DFT results

| Crystal | Symmetry | Method | Formation energy [eV/atom] | lab value |
|---|---|---|---|---|
| Hf2VFeAl2 | Amm2 | DFT-r2SCAN | -0.34 | - |
| Sm2InTe | #63 | DFT-r2SCAN | -1.18 | - |
| Cu3As | #221 | DFT-r2SCAN | 0.04 | Cu3As (phase not stated): formation enthalpy -11.7 kJ/mol (298 K) |
| La5Zr3N8 | #166 | DFT-r2SCAN | -1.65 | - |
| CdGa4Sb4Se | R3m | r2SCAN+rVV10 | -0.30 | - |
| Ca3AgSn3 | #44 | DFT-r2SCAN | -0.59 | - |
| Ni7Zn2Ga3 | #69 | DFT-r2SCAN | -0.30 | - |
| Li4Ni3Sn3Sb2O16 | #8 | r2SCAN+U | -1.82 | - |
| TaNb2Au | #131 | DFT-r2SCAN | -0.11 | - |
| Al2GeO5 | #141 | DFT-r2SCAN | -2.68 | - |
| B11 TiCu | - | DFT-r2SCAN | -0.14 | formation enthalpy -22.2 kJ/mol (powder, calorimetry) |
| Y2ReO5 | #85 | DFT-r2SCAN | -3.08 | - |